First-principles data

Bi2CaGeO6 [R3, #146], in the unit cell of CaBi2NbO6 / QSGW / energy at which optical absorption first reaches 10 per micrometre 4.963 eV / reflectivity at 589 nm 14.14 % / refractive index at 589 nm 2.205 / extinction coefficient κ (λ = 589 nm) 0.000 / refractive index at 193 nm 2.800 / extinction coefficient κ (λ = 193 nm) 1.265
Al2MgSiO6 [P-3m1, #164] / rev-vdW-DF2 / energy at which optical absorption first reaches 10 per micrometre 5.676 eV / reflectivity at 589 nm 8.457 % / refractive index at 589 nm 1.820 / extinction coefficient κ (λ = 589 nm) 0.005 / refractive index at 193 nm 2.046 / extinction coefficient κ (λ = 193 nm) 0.277
PbHg2S3 [Cc] / DFT (PBEsol) / energy at which optical absorption first reaches 10 per micrometre 1.542 eV / reflectivity at 589 nm 34.15 % / refractive index at 589 nm 3.398 / extinction coefficient κ (λ = 589 nm) 1.140 / refractive index at 193 nm 1.646 / extinction coefficient κ (λ = 193 nm) 1.753
K3SF [Pm-3m, #221] / r2SCAN meta-GGA / energy at which optical absorption first reaches 10 per micrometre 4.109 eV / reflectivity at 589 nm 8.988 % / refractive index at 589 nm 1.856 / extinction coefficient κ (λ = 589 nm) 0.000 / refractive index at 193 nm 1.306 / extinction coefficient κ (λ = 193 nm) 1.412
germane (GeH4) [C2/c, #15] / rev-vdW-DF2 / energy at which optical absorption first reaches 10 per micrometre 3.262 eV / reflectivity at 589 nm 16.40 % / refractive index at 589 nm 2.359 / extinction coefficient κ (λ = 589 nm) 0.058 / refractive index at 193 nm 1.531 / extinction coefficient κ (λ = 193 nm) 1.031
LaLi3As2 [P-3m1, #164] / DFT (PBEsol) / energy at which optical absorption first reaches 10 per micrometre 1.102 eV / reflectivity at 589 nm 41.06 % / refractive index at 589 nm 3.909 / extinction coefficient κ (λ = 589 nm) 1.560 / refractive index at 193 nm 1.152 / extinction coefficient κ (λ = 193 nm) 2.290
Yb4As2O [I4/mmm, #139] / PBE0 / energy at which optical absorption first reaches 10 per micrometre 3.227 eV / reflectivity at 589 nm 21.93 % / refractive index at 589 nm 2.761 / extinction coefficient κ (λ = 589 nm) 0.000 / refractive index at 193 nm 2.028 / extinction coefficient κ (λ = 193 nm) 1.932
copper zinc germanium sulfide (Cu2ZnGeS4) [Pmn21, #31], at 12 GPa / r2SCAN meta-GGA / energy at which optical absorption first reaches 10 per micrometre 2.797 eV / reflectivity at 589 nm 26.08 % / refractive index at 589 nm 3.077 / extinction coefficient κ (λ = 589 nm) 0.171 / refractive index at 193 nm 2.624 / extinction coefficient κ (λ = 193 nm) 1.597 [observed: Cu2ZnGeS4 (I-4) at ambient pressure: refractive index 2.65 (at 886 nm, variable-angle spectroscopic ellipsometry)]
Mg2PN3 [Cmc21, #36], +1.5% strain along [001], no Poisson relaxation / HSE06 hybrid DFT / energy at which optical absorption first reaches 10 per micrometre 6.387 eV / reflectivity at 589 nm 10.26 % / refractive index at 589 nm 1.942 / extinction coefficient κ (λ = 589 nm) 0.000 / refractive index at 193 nm 2.532 / extinction coefficient κ (λ = 193 nm) 0.162
TiLi2Ag2S4 [I-42m, #121], uniaxially strained by +1% along [001] / DFT (PBEsol) / energy at which optical absorption first reaches 10 per micrometre 2.198 eV / reflectivity at 589 nm 31.76 % / refractive index at 589 nm 3.557 / extinction coefficient κ (λ = 589 nm) 0.291 / refractive index at 193 nm 2.023 / extinction coefficient κ (λ = 193 nm) 0.995
InAl3Y2N6 [P1, #1] / r2SCAN meta-GGA / energy at which optical absorption first reaches 10 per micrometre 3.720 eV / reflectivity at 589 nm 18.41 % / refractive index at 589 nm 2.503 / extinction coefficient κ (λ = 589 nm) 0.000 / refractive index at 193 nm 2.242 / extinction coefficient κ (λ = 193 nm) 1.620
Al3InAs3P [Amm2, #38], applied [100]–[001] shear of +3% / DFT (PBEsol) / energy at which optical absorption first reaches 10 per micrometre 2.318 eV / reflectivity at 589 nm 35.63 % / refractive index at 589 nm 3.941 / extinction coefficient κ (λ = 589 nm) 0.279 / refractive index at 193 nm 1.111 / extinction coefficient κ (λ = 193 nm) 2.558
2H delafossite cuprous aluminate / DFT (PBEsol) / energy at which optical absorption first reaches 10 per micrometre 2.611 eV / reflectivity at 589 nm 21.93 % / refractive index at 589 nm 2.761 / extinction coefficient κ (λ = 589 nm) 0.000 / refractive index at 193 nm 1.536 / extinction coefficient κ (λ = 193 nm) 0.789
CsAgCdSe2 [I-4m2] / HSE06 hybrid DFT / energy at which optical absorption first reaches 10 per micrometre 3.087 eV / reflectivity at 589 nm 19.45 % / refractive index at 589 nm 2.555 / extinction coefficient κ (λ = 589 nm) 0.221 / refractive index at 193 nm 2.269 / extinction coefficient κ (λ = 193 nm) 1.340
La6IrO12 [R-3], +3% biaxial strain in the (0001) plane / r2SCAN meta-GGA / energy at which optical absorption first reaches 10 per micrometre 1.739 eV / refractive index at 589 nm 2.468 / refractive index at 193 nm 2.389 / extinction coefficient κ (λ = 193 nm) 0.920
α-tungsten(VI) oxide [P4/ncc, #130], uniaxially strained by -0.75% along [001] / HSE06 hybrid DFT / energy at which optical absorption first reaches 10 per micrometre 2.982 eV / refractive index at 589 nm 2.738 / refractive index at 193 nm 1.734 / extinction coefficient κ (λ = 193 nm) 1.927 [observed: unstrained WO3 (P21/c): refractive index 2.5 (single crystal, 298 K, mean of principal indices, modified Chaulnes method)]